First-principles data

Fe$_{3}$Ni$_{2}$ (#12), -2.4% biaxial strain in the (100) plane / PBEsol / unit cell dimension a: 11.73 angstrom / b-axis lattice constant: 3.878 angstrom / c: 2.365 angstrom / D$_{calc}$: 8.829 g/cm^3 / average nearest-neighbor distance: 2.365 angstrom / shortest Ni nearest-neighbour distance: 2.365 angstrom
PbSrZr$_{2}$O$_{6}$ (#25) / PBE / Voigt–Reuss–Hill shear modulus: 51.64 GPa / Hill Young's modulus E$_{H}$: 135.2 GPa / ν (Hill average): 0.309 / longitudinal sound velocity v$_{l}$ (polycrystalline): 5.394 km s⁻¹ / S-wave velocity of the polycrystalline material: 2.835 km s⁻¹
Ru$_{4}$GeSi$_{3}$ (#146), -2.4% uniaxial strain along [0001] / PET-OMat-S (machine-learned potential) / E$_{strain}$: 7.309 meV atom⁻¹ / uniaxial stress σ (positive in tension): -7.186 GPa
antifluorite Rb$_{2}$Se, at 2 GPa / r2SCAN / unit cell dimension a: 7.780 angstrom / D$_{calc}$: 3.525 g/cm^3 / average nearest-neighbor distance: 3.369 angstrom / shortest Se nearest-neighbour distance: 3.369 angstrom / longest Se–X distance (X = first-shell neighbor): 3.369 angstrom / relative change in volume ΔV/V$_{0}$: -9.816 %; vs expt.: Rb2Se (Fm-3m) at ambient pressure: a = 8.019 Å (diffraction); Rb2Se (cubic, Fm-3m) at ambient pressure: density = 3.22 g/cm³ (298 K)
Fe$_{2}$CoPt$_{3}$Ni$_{2}$ (#25), +6.75% shear strain between [001] and [010] / EAM (force field) / E$_{strain}$: 15.35 meV atom⁻¹ / shear stress component: 6.034 GPa
In$_{2}$NP (#115) / PBE / stiffness matrix element C44: 44.26 GPa
ErPt5 (P6/mmm), -2.4% uniaxial strain along [11-20], other dimensions held / PBEsol / N(E) within ~0.2 eV of E$_{F}$: 1.331 states/eV per atom / spin polarization near E$_{F}$: -51.27 % / maximum site-projected spin moment: 2.564 μ_B / E$_{strain}$: -1.563 meV atom⁻¹ / uniaxial stress σ (positive in tension): -8.382 GPa
YScO3 (Imma) / MACE-MPA-0 (machine-learned potential) / energy relative to the R-3c phase: -34.28 meV atom⁻¹